Computed values

compound	space group	system	method	remark	bulk modulus B [GPa]	experiment
rhombohedral Ag₂Mg₄Pd	R-3m	-	PET-OMat-S (machine-learned potential)	-	57	-
tetragonal AgMn₂Ta₃	P4/mmm	-	PET-OMat-S (machine-learned potential)	-	184	-
hexagonal Ba₂In	P-62m	-	PET-OMAD-S (machine-learned potential)	-	17	-
monoclinic Br₂ClCs₄H	P2/m	-	PBEsol	-	12	-
Ir2ZnGa	Fm-3m	-	vdW-DF-cx	-	234	-
hexagonal CNb	P6₃/mmc	-	PBEsol	-	319	CNb (Fm-3m): bulk modulus 281 GPa (powder, synchrotron X-ray diffraction in a diamond anvil cell to 38 GPa)
Cu3IrIn8	Pm-3m	-	r2SCAN	-	79	-
MgHg4S3Se2	R3m	-	MACE-MPA-0 (machine-learned potential)	-	45	-
cubic Co₄Fe₈Ge₃Pb	P-43m	-	PBEsol	-	207	-
rhombohedral N₂NbTiZr	R3m	-	PET-OMat-S (machine-learned potential)	-	213	-
Ag7In	Fm-3m	-	SevenNet-0 (machine-learned potential)	-	86	-
Cu3Au-type HfPt₃	-	-	MACE-MPA-0 (machine-learned potential)	-	253	-
tetragonal Al₅Ir₂Ta	I4/mmm	using the TaCo₂Al₅ cell parameters	r2SCAN	-	258	-
In2Ga2P3Sb	Cm	-	SevenNet-0 (machine-learned potential)	-	49	-
orthorhombic GaInPSb	P222₁	using the InAlPSb cell parameters	PET-MAD-S 1.6 (machine-learned potential)	-	54	-
AlMnPd6	P4/mmm	-	r2SCAN	-	170	-
orthorhombic C₈H₆I₂N₂	Pca2₁	-	rVV10	-	11	-
halite (ClNa)	-	-	SevenNet-0 (machine-learned potential)	-	26	bulk modulus 24 GPa (rock salt)
orthorhombic MgS₃Se₂Zn₄	Imm2	-	r2SCAN	-	69	-
tetragonal CrTi₂	I4/mmm	-	MACE-MPA-0 (machine-learned potential)	-	101	-
rhombohedral Ge₂NiPtZr₂	R3m	-	r2SCAN	-	152	-
CuFeNi4	Pmmm	-	MACE-MPA-0 (machine-learned potential)	-	179	-
MgHgSi2As4	Aem2	-	PET-OMAD-S (machine-learned potential)	-	59	-
trigonal MnNiO₈Se₂	P-3m1	-	MACE-MPA-0 (machine-learned potential)	not the ground state	85	-